compound & space group & system & theory & result & experiment \\
\hline
Rh2MnGa intermetallic & P4/mmm & - & DFT-r2SCAN & average net Bader charge per Rh atom -0.72 e; average net Bader charge per Mn atom 0.87 e; average net Bader charge per Ga atom 0.57 e & - \\
rubidium actinium tungsten oxide RbAcW2O8 & C2/m & - & DFT-r2SCAN & mean Bader basin volume V_Bader of Rb 24.9 Å3; mean Bader basin volume V_Bader of Ac 21.3 Å3; mean Bader basin volume V_Bader of W 9.1 Å3; mean Bader basin volume V_Bader of O 15.1 Å3 & - \\
F3 H1 Mg1 & P2_1/m & - & r²SCAN+rVV10 & hole effective mass along [100] 1.9 m0; hole effective mass along [010] 9.0 m0 & - \\
C7H18N2 & Cmc2_1 & - & r²SCAN+rVV10 & electron effective mass along the c axis 0.59 m0; electron effective mass along [010] 1.8 m0; me* along a 28 m0 & - \\
nickel palladium fluoride Ni2PdF6 & P-31m & - & r²SCAN+U shifted to the HSE06 gap & photon energy at which the direct absorption coefficient reaches 1 μm⁻¹ 4.21 eV; calculated optical absorption onset relative to Eg 0.47 eV; photon energy at which the direct absorption coefficient reaches 10 μm⁻¹ 5.15 eV; absorption coefficient at 589 nm from direct transitions 0.00 per μm; photovoltaic efficiency limit of a 0.5 μm film from direct optical transitions 0.0 % & - \\
Ni5RuGa6 intermetallic & Cmmm & - & DFT-r2SCAN & volume-specific absorption cross-section σ_abs/V of a small sphere in H₂O (400–700 nm) 21 μm²/μm³; volume-specific absorption cross-section σ_abs/V of a small sphere in H₂O (700–1350 nm) 7.6 μm²/μm³ & - \\
NbRh6Sn intermetallic & P4/mmm & - & DFT-r2SCAN & average volume per atom 14.8 Å3/atom & - \\
CsGa3 & I-4m2 & - & r²SCAN shifted to the HSE06 gap & ordinary refractive index at 589 nm 3.85; c-axis refractive index at 589 nm 5.45 & - \\
ZrCo4Ga3 intermetallic & R-3m & - & DFT-r2SCAN & net magnetic moment μ 0.00 μB per atom & - \\
sodium plutonium vanadium chloride NaPuVCl6 & P-31c & - & r²SCAN+U & dNN(V–Cl) 2.51 Å; dNN(Pu–Cl) 2.74 Å; dNN(Na–Cl) 2.85 Å & - \\
MgPd3Pt2 intermetallic & P2_1/m & - & DFT-r2SCAN & volume-specific absorption cross-section σ_abs/V of a small sphere in H₂O (400–700 nm) 17 μm²/μm³; volume-specific absorption cross-section σ_abs/V of a small sphere in H₂O (700–1350 nm) 3.2 μm²/μm³ & - \\
C12H12N4O3 & P-1 & - & r²SCAN+rVV10 & formation enthalpy -0.19 eV atom⁻¹ & - \\
GaAl5 intermetallic & Cmmm & - & DFT-r2SCAN & average net Bader charge per Ga atom -0.87 e; average net Bader charge per Al atom 0.17 e & - \\
silver phosphate (Ag3PO4) & Pmn2_1 & - & r²SCAN shifted to the HSE06 gap & a-axis refractive index at 589 nm 2.06; refractive index at 589 nm for light polarized along b 2.11; c-axis refractive index at 589 nm 2.03 & Ag3PO4 (P-43n): refractive index = 1.975 (powder, at 589 nm, grain immersion in index oils); Ag3PO4 (cubic, H2_1 type): refractive index = 1.975 (at 589 nm) \\
ordered CuGa0.5Al0.5S2 & I-42m & - & DFT-r2SCAN & mean Bader basin volume V_Bader of Cu 13.6 Å3; mean Bader basin volume V_Bader of Ga 12.5 Å3; mean Bader basin volume V_Bader of Al 5.4 Å3; mean Bader basin volume V_Bader of S 25.6 Å3 & - \\
nickel tin antimonide Ni2SnSb & Pmmn & - & DFT-r2SCAN & formation enthalpy -0.25 eV atom⁻¹ & - \\
MgV2O4 & P1 & - & r²SCAN+U & effective mass of electrons 8.90 m0 & - \\
Ca4Al6O12S & I-43m & - & DFT-r2SCAN & Ca-site Vzz -0.36 ×10²¹ V/m²; ηQ(Ca) 0.00; Ca quadrupolar coupling magnitude 0.354 MHz; maximum calcium nuclear quadrupole resonance (NQR) frequency 0.076 MHz; Al-site Vzz 0.74 ×10²¹ V/m²; ηQ(Al) 0.00 & - \\
radium lutetium silver sulfide RaLuAgS3 & C2/m & - & r²SCAN shifted to the HSE06 gap & refractive index n at 589 nm for polarisation normal to (100) 2.53; c-axis refractive index at 589 nm 2.58; refractive index at 589 nm for light polarized along b 2.62 & - \\
cesium cadmium iridium bromide CsCdIrBr6 & P312 & - & r²SCAN+rVV10 & me* (∥ ab) 4.8 m0; electron effective mass along the c axis 4.1 m0 & - \\
Ca2YSnN & P4/mmm & - & DFT-r2SCAN & Ca-site Vzz -7.28 ×10²¹ V/m²; ηQ(Ca) 0.04; Ca quadrupolar coupling magnitude 7.18 MHz; maximum calcium nuclear quadrupole resonance (NQR) frequency 1.54 MHz; Y-site Vzz -20.3 ×10²¹ V/m²; ηQ(Y) 0.00 & - \\
SrCaGaGeN & P21/m & - & DFT-HSE06 & calculated E_gap 0.49 eV & - \\
kappa-aluminum fluoride & - & - & r²SCAN + SOC & spin splitting of the valence band 0.00 meV; valence-band spin-splitting strength αv 0.00 eV Å; spin splitting of the conduction band 0.00 meV; conduction-band spin-splitting coefficient α 0.00 eV Å & - \\
Cs2Ba2USe6 & C2/m & - & r²SCAN+rVV10 & occupied U 5f band centre relative to the VBM -0.90 eV; electron occupation of the 4p subshell per selenium atom 4.8; occupied Se 4p band centre relative to the VBM -1.27 eV & - \\
hafnium titanium tin oxide HfTiSnO6 & P4_2nm & - & r²SCAN shifted to the HSE06 gap & refractive index in the long-wavelength limit 2.11; optical permittivity ε_opt 4.47; n at 589 nm 2.17; optical birefringence (λ → ∞) 0.116; birefringence at 589 nm 0.121; Vd 27 & - \\
strontium molybdenum oxide Sr3MoO6 & C2/m & - & r²SCAN + SOC & spin splitting of the valence band 0.00 meV; valence-band spin-splitting strength αv 0.00 eV Å; spin splitting of the conduction band 0.00 meV; conduction-band spin-splitting coefficient α 0.00 eV Å & - \\
sodium aluminum fluoride Na3AlF7 & P-1 & - & DFT-r2SCAN & Js 0.090 T & - \\
ordered W0.75Mo0.25Te0.5Se1.5 & P3m1 & - & r²SCAN+rVV10 & Mo-site Vzz -7.88 ×10²¹ V/m²; ηQ(Mo) 0.00; Mo quadrupolar coupling magnitude 4.19 MHz; maximum molybdenum nuclear quadrupole resonance (NQR) frequency 1.26 MHz & - \\
Ta2W2Ru intermetallic & I4/mmm & 99Ru Mössbauer parameters & DFT-r2SCAN & Ru Mössbauer isomer shift with respect to ruthenium metal -0.02 mm/s; nuclear quadrupole coupling constant of ruthenium -0.34 mm/s; Ru-site Vzz -4.34 ×10²¹ V/m²; ηQ(Ru) 0.00 & - \\
Ba2AgAu intermetallic & Pmc2_1 & - & DFT-r2SCAN & imaginary part of the dielectric constant due to interband transitions at 0.5 eV 49; imaginary part of the dielectric constant due to interband transitions at 0.75 eV 37; imaginary part of the dielectric constant due to interband transitions at 1 eV 32; imaginary part of the dielectric constant due to interband transitions at 1.25 eV 22; imaginary part of the dielectric constant due to interband transitions at 1.5 eV 13; imaginary part of the dielectric constant due to interband transitions at 2 eV 9.4 & - \\
Cd1 O24 P6 Zr4 & R-3 & - & DFT-r2SCAN & average volume per atom 14.5 Å3/atom & - \\
thallium copper cadmium chloride Tl2CuCdCl5 & Cmc2_1 & - & r²SCAN+rVV10 & dNN(Cu–Cl) 2.23 Å; dNN(Cd–Cl) 2.59 Å; dNN(Tl–Cl) 3.06 Å & - \\